Calculated properties

Compound  Symmetry  Method  Remark  Result  measured
CuFe4Zr  F-43m  r²SCAN  metallic, and in good metals electrons carry most of the heat  Pugh's ratio B/G 1.94; longitudinal speed of sound 5.65 km/s; shear-wave speed cs 3.12 km/s; Debye-averaged speed of sound 3.48 km/s; Debye temperature (ΘD) 434 K; κ_min 1.2 W/(m·K)  -
C17H14FeO3  P-1  r²SCAN+rVV10  -  occupation n_2p per O atom 4.4; occupied O 2p band centre relative to the VBM -6.58 eV  -
IrCo14Fe  Amm2  r²SCAN  -  abs(m_spin) on Fe (SOC) 2.98 μ_B; abs(m_spin) on Co (SOC) 1.93 μ_B; abs(m_spin) on Ir (SOC) 0.71 μ_B; total spin moment (SOC included) 28.75 μB per formula unit  -
InAgCa2  Fm-3m  r²SCAN  -  optical reflectivity R at 450 nm 52 %; optical reflectivity R at 550 nm 33 %; optical reflectivity R at 633 nm 41 %; optical reflectivity R at 650 nm 48 %  -
GaZnKBr4  P21/m  r²SCAN+rVV10  -  effective hole mass mh parallel to [101] 1.5 m_e; hole effective mass at 13° from [10−1] 1.7 m_e; hole mass along the b-axis 1.8 m_e  -
SrBiSe2F  P4/nmm  r²SCAN shifted to the HSE06 gap + spin-orbit coupling  -  long-wavelength refractive index 4.38; ε_inf 19.2; index of refraction at 589 nm 2.51; birefringence in the long-wavelength limit 2.165; double refraction for 589 nm light 0.220; direct optical absorption onset E_onset at 1 μm⁻¹ 0.51 eV  -
K3IO5  P4/nmm  r²SCAN  -  nearest-neighbour I–O distance 1.80 Å; nearest-neighbour K–O distance 2.51 Å  -
CsK2YbP2O8  P-3m1  r²SCAN shifted to the HSE06 gap  -  long-wavelength refractive index 1.59; ε_inf 2.52; index of refraction at 589 nm 1.60; birefringence in the long-wavelength limit 0.002; double refraction for 589 nm light 0.002; Abbe coefficient 58  -
MnLiRbSe2  I-4m2  r²SCAN+rVV10  -  hull distance 0.0 meV atom⁻¹; E_coh 3.58 eV atom⁻¹; density ρ 4.11 g/cm^3  -
ordered AgTe0.5SeS0.5  Cc  r²SCAN+rVV10  -  splitting of the top two valence bands 0.04 eV  -
PuPaNa2Se4  P2/m  r²SCAN+rVV10  -  nearest-neighbour Pa–Se distance 2.89 Å; nearest-neighbour Pu–Se distance 2.95 Å; nearest-neighbour Na–Se distance 2.98 Å  -
Sc2GeTe4  C2/m  GW (G0W0@r²SCAN)  -  theoretical direct gap Eg^dir 1.40 eV; QP weight at the VBM 0.76; renormalisation factor Z at the conduction-band minimum 0.73; theoretical band gap with SOC 0.86 eV; theoretical spin-orbit-corrected direct band-gap energy 1.27 eV  -
CaRh2Cu4  I4/mmm  r²SCAN  -  C11 186 GPa; C12 121 GPa; C13 95.6 GPa; C33 258 GPa; C44 46.8 GPa; C66 76.7 GPa  -
MgV4O20P4  P-1  r²SCAN+U  -  occupation n_3d per V atom 2.9; occupied V 3d band centre relative to the VBM -4.52 eV; occupation n_3p per P atom 1.0; occupied P 3p band centre relative to the VBM -6.63 eV; occupation n_2p per O atom 4.9; occupied O 2p band centre relative to the VBM -4.18 eV  -
SnZnCs2  Cmcm  r²SCAN  -  avg. Bader vol. (Cs) 44.5 Å3; avg. Bader vol. (Zn) 32.8 Å3; avg. Bader vol. (Sn) 54.8 Å3  -
PtMnLi3O6  C2  r²SCAN  -  formation energy per atom -1.65 eV atom⁻¹  -
Co2CdBr6  C2/m  r²SCAN+U+rVV10 shifted to the HSE06 gap  -  RI at 589 nm (along b) 1.95; index of refraction at 589 nm for light polarized 6° from the c-axis 1.97; refractive index (589 nm, nearly ⊥ bc plane) 1.98  -
HfLiCsSe3  P21/m  r²SCAN+rVV10  -  Vzz(Cs) -7.52 ×10²¹ V/m²; asymmetry parameter η of the Cs EFG tensor 0.84; Cs quadrupolar coupling constant CQ (absolute value) 0.624 MHz; highest-frequency Cs NQR line 0.123 MHz; Vzz(Li) 0.023 ×10²¹ V/m²; asymmetry parameter η of the Li EFG tensor 0.54  -
InTmTl2Br6  R3  r²SCAN+rVV10  -  nearest-neighbour Tm–Br distance 2.74 Å; nearest-neighbour In–Br distance 3.15 Å; nearest-neighbour Tl–Br distance 3.27 Å  -
CsC4O3N2H4I  P-1  r²SCAN shifted to the HSE06 gap  -  refractive index at 589 nm for light polarized at 18° to a 1.58; principal refractive index at 589 nm (54° from b) 1.74; index of refraction at 589 nm for light polarized 26° from the c-axis 1.80  -
Zn4La3Si4  Immm  r²SCAN  -  ωp 2.79 eV; rms band velocity at the Fermi level 4.43 ×10⁵ m/s; electrical resistivity times electron MFP 29.9 ×10⁻¹⁶ Ω m²; ωp,min 2.59 eV; max. plasma freq. 3.13 eV; figure of merit ρλ along the optimal transport axis 24.0 ×10⁻¹⁶ Ω m²  -
Mg2Pd3P2  C2/m  r²SCAN  -  Vzz(Mg) 0.82 ×10²¹ V/m²; asymmetry parameter η of the Mg EFG tensor 0.08; Mg quadrupolar coupling constant CQ (absolute value) 3.94 MHz; highest-frequency Mg NQR line 1.18 MHz; Vzz(P) 2.46 ×10²¹ V/m²; asymmetry parameter η of the P EFG tensor 0.43  -
Ba2CdH6P4O16  P21/c  r²SCAN  -  nearest-neighbour H–O distance 1.01 Å; nearest-neighbour P–O distance 1.51 Å; nearest-neighbour Cd–O distance 2.25 Å; nearest-neighbour Ba–O distance 2.67 Å  -
Cr2PdTl2S6  C2/m  r²SCAN shifted to the HSE06 gap  -  index of refraction at 589 nm for light polarized 45° from the c-axis 2.86; RI at 589 nm (along b) 3.10; refractive index at 589 nm for light polarized at 29° to a 3.94  -
Cs2CaZnBi2  Ibam  r²SCAN+rVV10  -  Ca quadrupolar coupling constant CQ (absolute value) 2.54 MHz; highest-frequency Ca NQR line 0.537 MHz; Vzz(Zn) -1.21 ×10²¹ V/m²; asymmetry parameter η of the Zn EFG tensor 0.27; Zn quadrupolar coupling constant CQ (absolute value) 3.58 MHz; highest-frequency Zn NQR line 1.06 MHz  -
grossite Al4CaO7  -  r²SCAN  -  modulus of rigidity (G) 48.8 GPa; modulus of elasticity in tension 129 GPa; Poisson's coefficient ν 0.33; density ρ 2.90 g/cm^3; bulk modulus 123 GPa; Ranganathan–Ostoja-Starzewski anisotropy index 0.86  Poisson's ratio 0.25 (monoclinic), density 2.91 g/cm³ (293 K), bulk modulus 123 GPa (single crystal, high-pressure synchrotron single-crystal X-ray diffraction)
Al3Fe8Nb  P3m1  r²SCAN  -  saturation magnetic polarisation Js 1.26 T; spin polarization at EF -10 %  -
Ru2TaP  Pnma  r²SCAN  -  average Bader charge of Ta 1.46 e; average Bader charge of Ru -0.39 e; average Bader charge of P -0.67 e  -
Ba4SrCa15  P4/mmm  r²SCAN  -  occupation n_5p per Ba atom 6.0; barium 5p band centre (filled states only, Fermi level at zero) -14.34 eV  -
RuNiP  F-43m  r²SCAN  -  C11 444 GPa; C12 138 GPa; C44 76.0 GPa  -
ZrNbW6  P4/mmm  r²SCAN  -  unscreened Drude plasma energy 7.04 eV; lowest plasmon frequency 15.02 eV; LSPR quality factor −ε′/ε″ (λ = 633 nm) 0.17; percentage of solar radiation absorbed by an opaque slab 36 %; T_vis of a 10 nm film 21 %; width of the hyperbolic region 0.00 eV  -
C14H10N4O6  P21/c  r²SCAN+rVV10  -  atomic volume 9.6 Å³ per atom  -